{"compound": "Cd3GeS3Te", "space_group": "Amm2", "system": "ε_biax = -4.5% in the (001) plane, all other strains zero", "method": "GGA-PBEsol", "calculated band gap [eV]": 0.75}
{"compound": "SrMgSCl2", "space_group": "P2/m", "method": "GGA-PBEsol", "calculated band gap [eV]": 2.99}
{"compound": "delafossite ScCuO2", "space_group": "R-3m", "system": "+1.5% biaxial strain in the (0001) plane", "method": "GW (G0W0@r2SCAN)", "calculated band gap [eV]": 3.40, "experiment": "unstrained ScCuO2 (3-layer polytype, R-3m): optical gap 3.88 eV (powder, UV-vis absorption spectra)"}
{"compound": "SnReS4", "space_group": "C2/m", "system": "on the lattice of SnReSe4", "method": "rVV10", "calculated band gap [eV]": 0.00}
{"compound": "gadolinium yttrium oxide GdYO4", "space_group": "Cm", "method": "DD-RSH-CAM", "calculated band gap [eV]": 7.12}
{"compound": "intermetallic Mo2Co", "space_group": "I4/mcm", "system": "uniaxial [110] strain of -0.75%", "method": "r²SCAN", "calculated band gap [eV]": 0.00}
{"compound": "Mn4NiC2As", "space_group": "P-6m2", "system": "ε_biax = +1.6% in the (11-20) plane, all other strains zero", "method": "HISS", "calculated band gap [eV]": 0.00}
{"compound": "cinnabar-type HgO", "method": "vdW-DF-C09", "calculated band gap [eV]": 0.50, "experiment": "HgO (Pnma): band gap 2.19 eV (powder, photoconductivity)"}
{"compound": "SrAg2F8", "space_group": "I422", "method": "LC-ωPBE", "calculated band gap [eV]": 9.42}
{"compound": "hafnium telluride Hf3Te2", "space_group": "I4/mmm", "method": "r2SCAN+D3(BJ)", "calculated band gap [eV]": 0.00}
{"compound": "intermetallic PdAuSn2", "space_group": "P-3m1", "system": "pressure: 2 GPa", "method": "OFR2", "calculated band gap [eV]": 0.00}
{"compound": "zinc selenide ZnSe", "space_group": "P63mc", "system": "uniaxial [11-20] strain of -0.8%", "method": "HISS", "calculated band gap [eV]": 2.94, "experiment": "ZnSe (F-43m): band gap 2.7 eV (p-type)"}
{"compound": "beta-TeO2", "method": "HSE06+D3", "calculated band gap [eV]": 3.45, "experiment": "optical gap 3.7 eV (optical absorption)"}
{"compound": "intermetallic Pd6Ni2AuSn3", "space_group": "C2/m", "method": "SG4", "calculated band gap [eV]": 0.00}
{"compound": "intermetallic Ni9ZnBi2", "space_group": "P4/mmm", "method": "r²SCAN", "calculated band gap [eV]": 0.00}
{"compound": "In2GeSTe2", "space_group": "P3m1", "method": "r²SCAN", "calculated band gap [eV]": 0.00}
{"compound": "Hg2MgZnSe4", "space_group": "Ama2", "method": "LDA", "calculated band gap [eV]": 0.00}
{"compound": "Ca4BiS2Cl", "space_group": "I4/mmm", "method": "TASK", "calculated band gap [eV]": 2.25}
{"compound": "Zr5TaRu8Ga2", "space_group": "P2/m", "method": "HISS", "calculated band gap [eV]": 0.00}
{"compound": "Ni2Ge", "space_group": "P-62m", "system": "+2% biaxial strain in the (0001) plane, other dimensions held", "method": "SG4", "calculated band gap [eV]": 0.00}
{"compound": "RbNiO6I", "space_group": "P312", "system": "pressure: 4.5 GPa", "method": "DD-RSH-CAM", "calculated band gap [eV]": 4.80}
{"compound": "intermetallic Cr4Al3", "space_group": "I4/mmm", "method": "r²SCAN", "remark": "doubtful", "calculated band gap [eV]": 0.00}
{"compound": "intermetallic IrRuZnGa", "space_group": "F-43m", "system": "(110)-plane biaxial strain: -2%", "method": "LDA", "calculated band gap [eV]": 0.00}
{"compound": "strontium gallium oxide Sr3Ga2O6", "space_group": "R-3c", "method": "HSE", "calculated band gap [eV]": 3.93}